Computed values

Task: estimate the r2SCAN meta-GGA result for hexagonal GaPtHf (space group P-62c, #190).
Answer: formation energy -1.0 eV/atom

Q: What does r²SCAN+rVV10 give for monoclinic In2Mg3Sc3 (space group Pm, #6)?
A: The bulk modulus is 61 GPa.

Task: estimate the r²SCAN+rVV10 result for the (10-2) monoclinic C6O3N6 surface (space group P21, #4) (alternative termination).
Answer: surface energy 0.4 J/m2

Task: estimate the r²SCAN+rVV10 result for cubic GeAs4Se8 (space group F-43m, #216).
Answer: formation energy -0.1 eV/atom

Task: estimate the r²SCAN+rVV10 result for Rb4OI (space group P4/nmm).
Answer: formation energy -1.1 eV/atom

Q: What does r2SCAN meta-GGA give for the (111) orthorhombic NiLuO3 surface?
A: The work function is 6.0 eV.

Task: estimate the r2SCAN meta-GGA result for cubic Fe3MgSr4O12 (space group Im-3m, #229).
Answer: net magnetic moment 0.5 μB/atom

Q: What does r²SCAN+U give for orthorhombic Mo2CaO4 (space group Pnma, #62)?
A: The shear modulus is 72 GPa and the Young's modulus is 190 GPa.

Task: estimate the r²SCAN+rVV10 result for the (0001) rhombohedral ReSc6O12 surface (space group R-3, #148).
Answer: semilocal electron affinity 4.11 eV and semilocal ionisation energy 4.53 eV

Task: estimate the r²SCAN+rVV10 result for monoclinic YCaSbSe4 (space group P2/m, #10).
Answer: volume 28 Å³/atom

Task: estimate the r²SCAN+rVV10 result for the (113) tetragonal In6ZrCe surface (space group P4/mmm, #123).
Answer: surface energy 1.0 J/m2

Task: estimate the r²SCAN+rVV10 result for the (11-20) rhombohedral GaLaO3 surface (space group R-3c, #167) (remark: about 1.1 eV less on a face of like energy).
Answer: semilocal electron affinity 2.30 eV and semilocal ionisation energy 6.77 eV

Task: estimate the r2SCAN meta-GGA result for alpha-Sm2S3.
Answer: volume 23 Å³/atom

Q: What does r²SCAN+rVV10 give for hexagonal W2N3?
A: The net magnetic moment is 0.0 μB/atom.

Task: estimate the r2SCAN meta-GGA result for hexagonal Fe3Mo2Si (space group P63/mmc, #194).
Answer: largest atomic moment 2.48 μB, magnetisation 1.13 T, size of the spin polarisation at Fermi level 9 % and lead of parallel spins over the best other order 15 meV per magnetic atom

Q: What does HSE06 hybrid DFT give for tetragonal Zn4Y8Ba5O21 (space group I4/m, #87)?
A: The theoretical least direct gap is 4.97 eV.

Q: What does r2SCAN meta-GGA give for the (111) tetragonal InAg5Mg4 surface (space group P4/mmm, #123)?
A: The surface energy is 0.9 J/m2.

Task: estimate the DFT (PBEsol) result for cubic Ga5La3O12 (space group Ia-3d, #230) (face: (0 0 1)).
Answer: surface energy of the lowest termination of (001) 1.041 J/m²

Task: estimate the r²SCAN+U result for monoclinic Mn3Cu2O8 (space group C2/m, #12).
Answer: shear modulus 75 GPa and Young's modulus 194 GPa

Q: What does PBEsol ΔSCF, scaled to measurement give for orthorhombic HfCa2O4 (space group Pbam, #55)?
A: The estimated energy of Ce³⁺'s lowest 4f-5d absorption is 2.81 eV.

Task: estimate the r2SCAN meta-GGA result for orthorhombic CuCe2Ge (space group Pmn21, #31).
Answer: formation energy -0.5 eV/atom

Task: estimate the r²SCAN+D4 result for hexagonal GaS.
Answer: shear modulus 22 GPa and Young's modulus 54 GPa

Task: estimate the r2SCAN meta-GGA result for the (212) tetragonal Pt2NiFe surface (space group P4/mmm, #123).
Answer: work function 4.8 eV

Q: What does r2SCAN meta-GGA give for orthorhombic Lu2CaS4 (space group Pnma, #62)?
A: The volume is 23 Å³/atom.
In the lab, it shows a volume of 22.62 Å³/atom (diffraction).